Within Meep, on r2SCAN with the gap of HSE06, BaCaZnTe3 (space group Pnma) is found to have an efficiency of one zone of a flat lens at a wavelength of 532 nm of 77 %.

Within GGA-PBEsol, cubic TiNbRu<sub>2</sub> (space group Fm-3m, cubic) is found to have a G-modulus of 72 GPa and a modulus of elasticity in tension of 196 GPa.

A (100) slab of β1-NiZn (treated as non-magnetic) was studied in r2SCAN meta-GGA, where its work function Φ equals 4.0 eV.

Experimentally, MoN (P63mc) has a shear modulus of 190 GPa (ultrasonic sound velocities). hexagonal MoN (space group P6<sub>3</sub>/mmc, hexagonal) was studied in r2SCAN meta-GGA, where its G-modulus equals 227 GPa and its modulus of elasticity in tension equals 567 GPa.

When Lu2O3 (Ia-3) is measured, the band gap is 5.5 eV. cubic Lu<sub>2</sub>O<sub>3</sub> (space group Ia-3, cubic) was studied in HSE06 hybrid DFT, where its calculated band-gap energy equals 5.4 eV.

Within r2SCAN+rVV10, rhombohedral SbSiTe₃ (space group R3̄, rhombohedral) is found to have an enthalpy of formation of -0.1 eV per atom.

Within the free ion's multiplets, rhombohedral Eu<sub>2</sub>BN<sub>2</sub>Br (space group R-3m, rhombohedral) is found to have an effective magnetic moment of the free f ion at room temperature of 7.9 Bohr magnetons.

A (102) slab of tetragonal TaNb<sub>2</sub>HO<sub>3</sub> (space group P4/mmm, tetragonal) was studied in r2SCAN meta-GGA, where its surface energy per unit area equals 1.8 J/m^2.

Within r2SCAN+U, a (211) slab of cubic Cu<sub>3</sub>AuO<sub>2</sub> (space group I4<sub>1</sub>32, cubic) (remark: may be polar) is found to have a surface energy per unit area of 0.9 J/m^2.

rhombohedral CaPb<sub>2</sub>SnTe<sub>4</sub> (space group R-3m, rhombohedral) was studied in HSE06 hybrid DFT, where its calculated band-gap energy equals 1.1 eV.

hexagonal Sr<sub>6</sub>NiIn<sub>2</sub> (space group P-62m, hexagonal) was studied in r2SCAN meta-GGA, where its mean atomic volume equals 37 A^3/atom.

Within r2SCAN+rVV10, trigonal InAl<sub>2</sub>BiSb<sub>2</sub> (space group P3m1, trigonal) is found to have an enthalpy of formation of -0.1 eV per atom.

A (101) slab of orthorhombic HfNb<sub>4</sub>Mo (space group Pmma, orthorhombic) was studied in r2SCAN meta-GGA, where its surface energy per unit area equals 2.4 J/m^2.

A (120) slab of orthorhombic LuZrCdTl<sub>5</sub> (space group Pmmm, orthorhombic) was studied in r2SCAN meta-GGA, where its work function Φ equals 4.0 eV.

ZnAlON (space group P41212) was studied in r2SCANh, of the electrons alone, at long wavelengths, where its refractive index anisotropy (Δn) equals 0.001 and its optical index n equals 2.127.

Within HSE06 hybrid DFT, CaCuZnTa2N5 (space group Cc) is found to have an enthalpy of formation of -0.8 eV per atom.

tetragonal Li<sub>2</sub>BaSiSe<sub>4</sub> (space group I-42m, tetragonal) (carriers: holes) was studied in PBEsol, with HSE06's band energies, where its full-matrix-element hole mobility along the axis where it is largest equals 37 cm2/V·s, its basal-plane hole mobility (tetragonal, trigonal or hexagonal crystal) equals 37 cm2/V·s, its mobility of holes in the c direction for tetragonal, trigonal or hexagonal symmetry equals 26 cm2/V·s, its product of the hole mobility and the 3/2 power of the relative DOS effective mass equals 21 cm2/V·s, its hole transport lifetime τ<sub>tr</sub> equals 14 fs and its absolute value of the Seebeck coefficient S at p = 10¹⁸ cm⁻³ (p-type, same model) equals 420 uV/K.

cubic PtBi<sub>3</sub> (space group Im-3, cubic) was studied in the Boltzmann equation for a metal (on r2SCAN's electron-phonon coupling, with PBEsol's spin-orbit correction), where its electron mean free path λ at room temperature (r2SCAN, with any SOC correction) equals 2.6 nm, its resistivity due to phonon scattering at room temperature, calculated with the r2SCAN functional and any correction for spin-orbit interaction equals 154.59 μΩ-cm, its ρ(300 K) for 8 nm × 8 nm wire (r2SCAN, SOC-corrected where applicable) equals 180.2 μΩ-cm, its Drude scattering time τ at room temperature equals 6.0 fs, its r2SCAN electrical resistivity anisotropy ratio (max/min, including any SOC correction) equals 1.00 and its phonon-limited resistivity at room temperature along the most conductive direction (r2SCAN, with any spin-orbit correction) equals 154.59 μΩ-cm.

Within r2SCAN+rVV10, cubic RhIrIn<sub>2</sub> (space group Fm-3m, cubic) is found to have a mean atomic volume of 16 A^3/atom.

Within HSE06 hybrid DFT, orthorhombic NaAuSb<sub>2</sub> (space group Pna2<sub>1</sub>, orthorhombic) is found to have a mean atomic volume of 27 A^3/atom.

monoclinic TlCu<sub>2</sub>TaTe<sub>4</sub> (space group C2, monoclinic) was studied in r2SCAN+rVV10, where its bulk modulus B equals 24 GPa.

tetragonal SnGeSi<sub>2</sub> (space group I-42d, tetragonal) (temperature: 300) was studied in Boltzmann equation in PET-MAD, on a structure that the potential relaxed and DFT didn't, where its average κ<sub>L</sub> at room temperature (MLIP, BTE) equals 45.86 W/(m·K), its lattice thermal conductivity (LTC) along the highest-LTC direction, MLFF-based BTE, 300 K equals 47.50 W/(m·K), its lowest directional lattice thermal conductivity at room temperature from the Boltzmann transport equation with a machine-learning interatomic potential equals 42.57 W/(m·K), its ratio of maximum to minimum directional lattice thermal conductivity at room temperature from the Boltzmann transport equation with a machine learning interatomic potential equals 1.12, its κ<sub>L</sub>,avg (300 K, isotopically pure, BTE, MLIP) equals 55.09 W/(m·K) and its phonon ⟨Γ/ω⟩ at room temperature (MLIP, BTE) equals 0.22 %.

tetragonal HfMn<sub>2</sub>FeCo<sub>4</sub> (space group P4/mmm, tetragonal) was studied in r2SCAN meta-GGA, where its maximum magnetic moment on an individual atom equals 3.36 Bohr magnetons, its magnetisation μ<sub>0M</sub> equals 1.64 T, its modulus of the electron spin polarization P(E<sub>F</sub>) equals 69 % and its energy advantage of parallel spin alignment over the best alternative arrangement equals 82 meV per magnetic atom.

hexagonal Li<sub>6</sub>Pd<sub>5</sub>As (space group P-62m, hexagonal) was studied in r2SCAN meta-GGA, where its magnetization M equals 0.0 μ_B/atom.

Measurements on KCuThS3 (Cmcm) find a band gap of 2.95 eV (optical measurement). KCuThS3 (space group Cmcm) was studied in DD-r2SCANH with spin-orbit coupling, where its calculated band-gap energy equals 3.5 eV.

tetragonal HgIn<sub>2</sub>Te<sub>4</sub> (space group P-42m, tetragonal) (temperature: 600, bands: hse06, carriers: holes, doping: 19) was studied in perturbation theory (r2SCAN), where its AMSET input high-frequency relative permittivity equals 9.6.

tetragonal AsSe (space group I4/mmm, tetragonal) was studied in r2SCAN meta-GGA, where its solar absorptivity of a planar surface equals 41 %, its visible light transmittance of a film 10 nm thick equals 20 %, its Q<sub>LSP</sub> (−ε′/ε″) at 633 nm equals 0.58, its reflectance at 633 nm equals 62 % and its variation of reflectance R with polarisation at 633 nm equals 46 points.

Within r2SCAN+rVV10, pyrite-type CdSe<sub>2</sub> (temperature: 300) is found to have a lattice thermal conductivity along the most conductive direction at room temperature (BTE, r2SCAN) of 1.69 W/(m·K), an isotope-pure κ<sub>ph</sub> at room temperature, averaged over directions (BTE, r2SCAN) of 1.70 W/(m·K), a fractional four-phonon contribution to the inverse lifetime of heat-carrying phonons at room temperature from Boltzmann transport theory at the r2SCAN level of 11.9 %, a Λ at κ<sub>cum</sub>/κ<sub>L</sub> = 0.5 (r2SCAN phonon BTE, 300 K) of 25.8 nm, a BTE-calculated LTC along the a axis at room temperature using r2SCAN of 1.69 W/(m·K) and a κ<sub>lat</sub>,b (300 K, BTE, r2SCAN) of 1.69 W/(m·K).

Within r2SCAN meta-GGA, trigonal Cu<sub>7</sub>S<sub>3</sub>Cl<sub>4</sub> (space group P3m1, trigonal) is found to have a G-modulus of 12 GPa and a modulus of elasticity in tension of 33 GPa.

Within HSE06 hybrid DFT, tetragonal AgZn<sub>2</sub>InSe<sub>4</sub> (space group I-4, tetragonal) is found to have a calculated E<sub>g</sub> (direct) of 1.44 eV.

Within r2SCAN+rVV10, monoclinic Bi(IO<sub>3</sub>)(SeO<sub>4</sub>) (space group P2<sub>1</sub>/c, monoclinic) is found to have a magnetization M of 0.0 μ_B/atom.

Within r2SCAN meta-GGA, orthorhombic SnGe<sub>3</sub>O<sub>8</sub> (space group Cmmm, orthorhombic) (temperature: 300) is found to have a lattice thermal conductivity along [001] at room temperature obtained by solving the BTE with r2SCAN force constants of 35.04 W/(m·K).